First-principles data

* BiSbSe2Te (R3m, No. 160), isolated sheet, 3 layers: PBE+D3(BJ) (remark: doubtful) E_vac − E_CBM 5.4 eV
* germanium phosphide, isolated sheet: r²SCAN E_vac − E_CBM 4.0 eV
* GaAlAs2 (Pmn21), (100) surface, 4.0 Å film: r²SCAN E_vac − E_CBM 3.6 eV
* Cd3SeS2 (Imm2, No. 44), (100)-oriented surface, 10.4 Å film: r²SCAN E_vac − E_CBM 4.2 eV
* SnSi2Ge3 (I-4m2, No. 119), (100)-oriented surface, 4.0 Å film, hydrogen-capped: GGA-PBEsol E_vac − E_CBM 3.3 eV
* AlBN2 (Cm, No. 8), (010)-oriented surface, 4.1 Å film: GGA-PBE E_vac − E_CBM 3.6 eV
* SiGe2N4 (P21/m, No. 11), (010)-oriented surface, 6.0 Å film: WC E_vac − E_CBM 4.8 eV
* Li4NH (I41/a), (110) surface, 6.8 Å film: PBE+D2 E_vac − E_CBM 1.5 eV
* SnGeSb4Te8 (Cm, No. 8), isolated sheet, 1 layer: DFT-LDA (remark: doubtful) E_vac − E_CBM 5.0 eV
* GeBiSbTe4 (R3m, No. 160), isolated sheet, 1 layer: HSE (remark: doubtful) E_vac − E_CBM 4.1 eV
* ordered Cd0.5Zn0.5Se (R3m, No. 160), (11-20)-oriented surface, 8.3 Å film: WC E_vac − E_CBM 4.2 eV
* ordered Hf0.5Ti0.5O2 (I41md, No. 109), (110)-oriented surface, 9.4 Å film: GGA-PBEsol E_vac − E_CBM 4.7 eV
* WMoSe3S, isolated sheet: r2SCAN+rVV10 (remark: doubtful) E_vac − E_CBM 3.6 eV
* ordered Sn0.5Ge0.5N (Ima2, No. 46), (010)-oriented surface, 3.9 Å film: RPBE E_vac − E_CBM 3.7 eV
* 2H-tungsten disulphide, isolated sheet, 5 layers: rev-vdW-DF2 E_vac − E_CBM 4.3 eV [expt.: WS2 (R3m): electron affinity 3.62 eV (film, 1 layer, inverse photoemission with UPS)]
* WSeTe (P63mc, No. 186), isolated sheet, 2 layers: HSEsol (remark: doubtful) E_vac − E_CBM 3.2 eV
* SnGeS2Se2 (Pm, No. 6), isolated sheet, 1 layer: revPBE+D3(BJ) (remark: doubtful) E_vac − E_CBM 5.3 eV
* beta-beryllia, (001)-oriented surface, 8.1 Å film: GGA-PBEsol E_vac − E_CBM 1.6 eV [expt.: BeO (P63mc): electron affinity 1.5 eV]
* rock-salt CaO (Fm-3m), (110) surface, 5.1 Å film: PBE+D3(BJ) E_vac − E_CBM 1.9 eV [expt.: CaO (Fm-3m): electron affinity 1 eV]
* SrSnS2 (P21/c), (010) surface, 17.5 Å film: HSE06@PBE E_vac − E_CBM 2.1 eV
* CuPt-ordered InP0.5As0.5 (R3m, No. 160), (11-20)-oriented surface, 10.6 Å film: HSE E_vac − E_CBM 3.9 eV
* ordered Sc0.8Ga0.2N (C2/m, No. 12), (110)-oriented surface, 5.9 Å film: GGA-PBEsol E_vac − E_CBM 2.4 eV
* IGZO (R3m, No. 160), (11-20)-oriented surface, 6.6 Å film: GGA-PBEsol E_vac − E_CBM 4.7 eV
* ordered GaSe0.5S0.5, isolated sheet: GGA-PBE E_vac − E_CBM 4.0 eV